Formula, Space group, System, Method, Remark, Result, experiment
Mo3 Nb1, "Cmmm, No. 65", -, SevenNet-l3i5 (machine-learned potential), -, lowest zone-centre optic mode frequency (negative when imaginary) 73.16 cm-1, -
ilmenite-type zinc metasilicate, -, -, r2SCAN, without LO-TO splitting, highest Γ-point phonon frequency 794 cm-1, -
fluorite-type AuGa₂, -, -, r²SCAN+D4, -, volume per atom 19 Å³/atom, volume 18.57 Å³/atom (diffraction)
Cd1 Hg1 Se1 Te1, "P3m1, No. 156", -, PBEsol, without LO-TO splitting, highest Γ-point phonon frequency 162 cm-1, -
Al1 In2 N1 Sb2, "P3m1, No. 156", at 2 GPa, LAK, -, computed bandgap energy 0.0 eV, -
V3CN2, C2/m, -, PBEsol, -, electronic density of states near the Fermi level (within about 0.4 eV) 0.716 states/eV per atom, -
Ge1 N8 Si4 Ti1, "F4̄3m, No. 216", -, revPBE, doubtful: it includes the strain energy of another functional's geometry, formation energy from the elements -0.8 eV atom⁻¹, -
I1 Mg1 P1 Zn1, "P3m1, No. 156", -, GW (G0W0 from PBE), -, computed minimum direct band gap 1.946 eV, -
Br1 Ni2 P1, "P4̄m2, No. 115", -, PET-OMat-S (machine-learned potential), -, bulk modulus K 69 GPa, -
anatase HfO2, I41/amd, -3% biaxial strain in the (001) plane, PBE, -, relative change in the (001) interplanar spacing 4.034 %, -
Ga1 Mo3, "Cmmm, No. 65", -, PBE, -, formation energy from the elements 0.0 eV atom⁻¹, "Ga1 Mo3 (Pm-3n): formation enthalpy -66.4 kJ/mol (powder, high-temperature direct synthesis calorimetry)"
Zn5Se2Te3, I-4m2, -, PBE, -, computed minimum direct band gap 1.061 eV, -
Al4P2AsSb, Pmm2, at 4 GPa, PBEsol, -, lowest zone-centre optic mode frequency (negative when imaginary) 60.69 cm-1, -
Al1 Cu2 Sb1, "Pmn2₁, No. 31", on the lattice of Ni2AlSb, PBE, -, electronic density of states near the Fermi level (within about 0.2 eV) 0.357 states/eV per atom, -
Mo2 Nb1 Ta1, "P2/m, No. 10", +1.2% uniaxial strain along [100], PBEsol, -, unit-cell parameter a 2.835 Å; b-axis length 4.440 Å; unit-cell edge length c 5.279 Å; crystallographic density Dx 11.81 g/cm³; average nearest-neighbor distance 2.735 Å; minimum first-shell distance around Ta 2.739 Å, -
BiSbTe3, -, sheet, HSE06@PBE, -, computed bandgap energy 1.2 eV, -
Ba2AlNbO6, P4/mmm, -, PBE, doubtful, harmonic average of the effective mass of holes over crystal directions 1.496 m_0, -
Hf2 N7 Nb4 Ti1, "Imm2, No. 44", +3.38% shear strain between [100] and [001], PBEsol, -, computed bandgap energy 0.0 eV, -
Ge3 Si4 Sn1, "Pm, No. 6", -1.5% biaxial strain in the (100) plane, HSEsol, -, computed bandgap energy 0.2 eV, -
TiIrCo2, P4/mmm, +1% biaxial strain in the (110) plane, PBEsol, -, volume per atom 12 Å³/atom, -
SnSe2, -, sheet, PBEsol, -, ionisation energy 6.0 eV, -
Ge2 N2 O1, "Cmc2₁, No. 36", -0.8% biaxial strain in the (001) plane, HSE06@PBE, -, computed minimum direct band gap 4.541 eV, -
Mn3 Sn1, "P6₃/mmc, No. 194", spins alternating (0001) planes, PBEsol, -, electronic density of states near the Fermi level (within about 0.2 eV) 0.666 states/eV per atom; maximum spin magnetic moment on a single atom 1.895 μB; energy difference ΔE with respect to the ferromagnetically initialised state -38.11 meV per Mn atom, "Mn3 Sn1 (P63/mmc): ordered moment 3 μB (for Mn, by neutron diffraction)"
SnSe (tin monoselenide), "P6₃mc, No. 186", -, LDA (VWN), doubtful: it includes the strain energy of another functional's geometry, relative energy vs. the Pnma polymorph 170.7 meV/atom, -